First-principles data

(0 0 1) MnFeAl2Sn2 surface (space group P-4m2), film 6.0 angstroms in thickness / PBE / electronic density of states near the Fermi level (within about 0.2 eV) 0.796 states/eV per atom / spin polarisation near the Fermi level -31.92 % / maximum spin magnetic moment on a single atom 2.405 μB
scandium antimonide, (001)-cut slab, with a thickness of about 12 Å / PBE / unit-cell parameter a 4.156 angstrom / mean nearest-neighbour distance 2.904 angstrom / thickness between the outermost atoms 9.152 angstrom
GaAlP2 (space group Pmc21), (010) surface, 13.3 Å film / r2SCAN / E_surf 0.94 J/m²
Cd4ZnTe5 (space group P1) / B3LYP / calculated Eg 1.93 eV; vs experiment: Cd4ZnTe5 (alloy, F-43m): band gap = 1.57 eV (300 K, optical transmission cut-on)
(0001) alpha-titanium sesquioxide surface, film 4.6 angstroms in thickness / PBEsol / electronic density of states near the Fermi level (within about 0.2 eV) 0.620 states/eV per atom
(1 0 0) YMnAl surface (space group P4/nmm), film 4.2 angstroms in thickness / PBEsol (remark: doubtful) / electronic density of states near the Fermi level (within about 0.2 eV) 0.893 states/eV per atom
LiCu3Al4O8 (space group C2), aluminum-site lead (site 1 of 3), site fraction 1/8 / PBE+D3 (remark: doubtful: it includes the strain energy of another functional's geometry) / energy of substitution 5.40 eV
Al4Se3S (space group P3m1), aluminum-site tin (site 2 of 4), site fraction 1/16 / HSE06 / calculated maximum gap around the Fermi energy 1.398 eV / calculated energy gap between occupied and unoccupied states 0.000 eV
rammelsbergite (nickel diarsenide) (space group Pnnm), nickel-site cobalt, site fraction 1/8 / LAK / electronic density of states near the Fermi level (within about 0.4 eV) 0.275 states/eV per atom
(1 1 0) Mg2AgZn surface (space group Fm-3m), film 7.0 angstroms in thickness / PBE / workfunction 3.95 eV
α-silver difluoride (space group Pbca), freestanding sheet, 2L / r2SCAN+D3(BJ) / cleaving energy 0.70 J/m²
AlInGaAs3 (space group Cc) / MACE-MPA-0 (machine-learned potential) / bulk modulus 62 GPa
manganese diboride (space group P6/mmm), neutral missing manganese atom, periodic cell with 24 atoms / PBEsol / electronic density of states near the Fermi level (within about 0.4 eV) 0.323 states/eV per atom / spin polarisation near the Fermi level 18.97 % / net spin magnetisation per cell 3.668 μB / maximum spin magnetic moment on a single atom 2.252 μB
(0 0 1) yttrium niobate surface (space group P2/c), film 10.5 angstroms in thickness / LDA (remark: doubtful: it includes the strain energy of another functional's geometry) / E_surf 1.44 J/m²
Hg2Zn3Te2SSe2 (space group Cm) / PET-OMat-S (machine-learned potential) / energy relative to the composition-weighted average of Hg2Zn3S3Se2 and Hg2Zn3Te3Se2 in their R3m forms 15.94 meV per atom
orthorhombic TiNiSi / PBE / electronic density of states near the Fermi level (within about 0.4 eV) 0.562 states/eV per atom